First-principles data

2H-silver by r2SCAN -> lowest zone-center optical phonon frequency (negative if imaginary) 66.90 cm-1
VMoS₄ (P6̄m2, #187) by PBE+D3(BJ) -> atomic volume 16.9 Å³/atom
Zn₂PBr, sheet by HSE06 (remark: doubtful) -> CBM depth below vacuum 3.52 eV
PbTaCSn (R3m, #160) by LAK -> electronic DOS in a window of about ±0.2 eV centered on the Fermi energy 0.515 states/eV per atom
Hf2CO (R-3m) by PBE -> atomic volume 12.2 Å³/atom
TiPd₂Zn (P4/mmm, #123), (001) biaxial strain, ε = +3% by PBEsol -> electronic DOS in a window of about ±0.2 eV centered on the Fermi energy 0.834 states/eV per atom, ⟨v_F⟩ 3.070 10⁵ m/s, strain energy E_s 19.39 meV/atom, average in-plane stress (tensile positive) 7.863 GPa
AlB2-type VB2 (P6/mmm) by SCAN -> atomic volume 7.8 Å³/atom; vs experiment: volume = 7.82 Å³/atom (diffraction)
B2 HfRu by PBE (remark: without LO-TO splitting) -> ω_max(Γ) 163 cm-1
LaB6 (Pm-3m), at 2 GPa by r2SCAN -> unit-cell edge length a 4.137 Å, crystallographic density D_x 4.778 g/cc, mean distance to the closest neighbouring atom 1.851 Å, smallest first-neighbour distance of boron 1.653 Å, d_max from B to its first coordination shell 1.757 Å, relative volume variation -1.086 %; vs experiment: LaB6 (Pm-3m) at ambient pressure: density = 4.7 g/cm³; LaB6 (cubic hexaboride, Pm-3m) at ambient pressure: a = 4.156 Å
manganese phosphorus trisulfide (C2/m, #12), uniaxially strained by +2.25% along [010], zero transverse strain by rev-vdW-DF2 -> computed bandgap energy 1.01 eV; vs experiment: unstrained MnPS3 (monoclinic, C2/m): band gap = 3.0 eV
brookite (titanium dioxide) by PBEsol -> computed bandgap energy 2.29 eV; vs experiment: band gap = 3.2 eV (brookite)
CuPt-ordered In₂AsSb (R3m, #160), [11̄00]–[112̄0] shear strain: +1.2% by LDA -> strain energy E_s 0.332 meV/atom, shearing stress (τ) 0.271 GPa
SnSi₂ (I4/mmm, #139) by r2SCAN -> enthalpy of formation 0.57 eV atom⁻¹
TaSi2 (I4/mmm) by PBEsol -> electronic DOS in a window of about ±0.2 eV centered on the Fermi energy 0.281 states/eV per atom, ⟨v_F⟩ 7.576 10⁵ m/s
CuInSe2 (P63/mmc) by PBE -> enthalpy of formation -0.28 eV atom⁻¹; vs experiment: CuInSe2 (I-42d): formation enthalpy = -200 kJ/mol, or -0.52 eV/atom
Ga2B2N3P (P3m1) by r2SCAN+D3(BJ) -> atomic volume 11.7 Å³/atom
MgCdW₂O₈ (P2, #3), +1.2% axial strain in the [001] direction by PBEsol (remark: doubtful) -> directional harmonic mean hole mass ⟨1/m_h*⟩⁻¹ 1.654 m₀
SbNbSe4 (P-6m2) by PBEsol -> computed bandgap energy 0.00 eV
orthorhombic MgSiN2 (Pna21), +2% uniaxial strain along [100] by revPBE+D3(BJ) -> computed minimum vertical band gap 4.397 eV; vs experiment: MgSiN2 (Pna21): smallest direct gap = 6.35 eV (film, optical transmittance)
PrYO₂F₂ (R3m, #160) by PBEsol -> largest on-site spin moment 1.856 Bohr magnetons
LiSbSe₂, sheet, biaxially strained in plane by -1% by revTPSS -> strain energy E_s 2.023 meV/atom, average in-plane stress (tensile positive) -1.629 N/m
TiMoAl₆ (C2/m, #12) by PET-OMat-S (machine-learned potential) -> lowest zone-center optical phonon frequency (negative if imaginary) 166.3 cm-1
Ga₆PAs₅ (P3m1, #156) by PBE -> unit-cell edge length a 4.022 Å, c 19.89 Å, crystallographic density D_x 4.909 g/cc, mean distance to the closest neighbouring atom 2.459 Å
LuSbBi (C2, #5) by SevenNet-0 (machine-learned potential) -> atomic volume 28.4 Å³/atom